Experiment gives CaI2 (P-3m1) a band gap of 6.0 eV. According to PBE0, calcium iodide (CaI2) [#164] (r2SCAN+rVV10 optimized structure) has a calculated band gap of 5.26 eV.
At the SCAN level, zirconium triiodide (ZrI3) [#59] shows a calculated least direct gap of 0.40 eV.
When Ru4EuSb12 (Im-3) is measured, the Debye temperature is 262 K (filled skutterudite, single crystal, calorimetric, with separate Einstein mode). At the r²SCAN+rVV10 level, filled skutterudite Ru4EuSb12 shows a longitudinal speed of sound of 4.59 km/s, a transverse speed of sound of 2.51 km/s and a Debye temperature of 288 K.
According to PBE0, siderite (iron carbonate) [#167] has an electronic permittivity of 3.17.
When IrAs3 (Im-3) is measured, the bulk modulus is 150 GPa (skutterudite). According to RPBE, skutterudite iridium triarsenide has a bulk modulus of 122 GPa.
According to DFT-r2SCAN, sulvanite Cu3VS4 [P-43m] has a formation energy of -0.72 eV per atom.
Experimentally, PtHg (phase not stated) has a Debye temperature of 206 K (from two-phase Hg63Pt37 sample, Mössbauer recoil-free fraction). At the rev-vdW-DF2 level, PtHg [P4/mmm] shows a longitudinal speed of sound of 3.33 km/s, a transverse speed of sound of 1.39 km/s and a Debye temperature of 178 K.
When SrO (Fm-3m) is measured, the shear modulus is 58.72 GPa (rock salt, single crystal, 300 K, Hill average from single-crystal constants, ultrasonic pulse), the Young's modulus is 143 GPa (cubic, polycrystal, 293 K), the Poisson's ratio is 0.21, the C11 is 168.2 GPa (single crystal, 240 K) and the C12 is 43.5 GPa (rock salt, single crystal). At the revTPSS level, rock-salt strontium oxide [#225] shows an isotropic shear modulus of 57.2 GPa, an isotropic Young's modulus of 141 GPa, an isotropic Poisson's ratio of 0.236, an elastic constant C11 of 175 GPa, an elastic constant C12 of 45.9 GPa and an elastic constant C13 of 45.9 GPa.
As measured, HgSO4 (Pmn21) has a volume of 12.65 Å³/atom (diffraction). At the BLYP level, mercuric sulfate (HgSO4) [#31] shows a volume of 15.5 Å³ per atom.
At the B3LYP level, MnPb2O4 [#114] shows a formation energy of -1.51 eV per atom.
As measured, AgTe (Pnma) has a band gap of 0.73 eV (orthorhombic). According to SCAN, empressite (AgTe) (remark: it relaxed far from the starting structure) has a calculated band gap of 0.38 eV.
In the lab, Mg2Si (Fm-3m) shows a C44 of 46.4 GPa (sound velocities). At the MS2 level, magnesium silicide (Mg2Si) [#225] shows an elastic constant C33 of 129 GPa, an elastic constant C44 of 51.0 GPa and an elastic constant C66 of 51.0 GPa.
As measured, WC (P-6m2) has a formation enthalpy of -37.7 kJ/mol (298 K). According to HSEsol, hexagonal tungsten carbide [#187] has a formation energy of -0.24 eV per atom.
When RbI (Fm-3m) is measured, the zone-centre LO phonon is 104 cm⁻¹ (rock salt). According to RPBE, rock-salt RbI [Fm-3m] has a highest phonon at Γ with LO-TO splitting of 86.3 cm⁻¹ and a LO phonon at Γ of 86.3 cm⁻¹.
As measured, Sn3N4 (Fd-3m) has a band gap of 1.55 eV (γ, spinel). At the G0W0@HSE06 level, spinel Sn3N4 [Fd-3m] (on the r2SCAN structure) shows a calculated band gap of 1.88 eV.
According to r²SCAN0, FeSi2 [Cmce] has a net magnetic moment of 0.00 μB per atom.
In the lab, Nb2C (phase not stated) shows a formation enthalpy of -185.8 kJ/mol (298 K). At the vdW-DF2 level, alpha-diniobium carbide [#62] shows a formation energy of -0.41 eV per atom.
When HoN (Fm-3m) is measured, the smallest direct gap is 1.48 eV (film, optical spectroscopy). According to r²SCANh, holmium nitride (HoN) [#225] (using the r²SCAN-relaxed structure) (remark: 4f levels left out) has a calculated least direct gap of 1.38 eV.
According to PBEsol+U, α′-V2NaO5 (r2SCAN+rVV10 optimized structure) (remark: on the structure from r²SCAN+rVV10, of the electrons alone, at long wavelengths) has a refractive index of 2.93 and a birefringence of 2.15.
According to HSE06+D3, LaSbS2Br2 [#14] has a lattice constant a of 8.716 Å, a lattice constant b of 9.073 Å, a lattice constant c of 16.722 Å and a cell angle β of 104.64 degrees.
As measured, BaMnF4 (Cmc21) has an ordered moment of 4.8 μB (for Mn, neutron diffraction). According to DFT-PBEsol, barium manganese fluoride (BaMnF4) [#36] has a spin moment of Mn of 4.05 μB.
In experiments on Eu3Fe5O12 (Ia-3d), the saturation moment per atom is 0.139 μB (garnet, 0 K). At the r²SCAN+U level, europium iron garnet (Eu3Fe5O12) [#230] shows a net magnetic moment of 0.65 μB per atom.
According to optB88-vdW, alpha-beryllium hydride has a bulk modulus of 26 GPa.
In experiments on MnAs (P63/mmc), the saturation moment per atom is 1.7 μB (NiAs type, 0 K). At the optB88-vdW level, α-manganese arsenide shows a net magnetic moment of 1.44 μB per atom.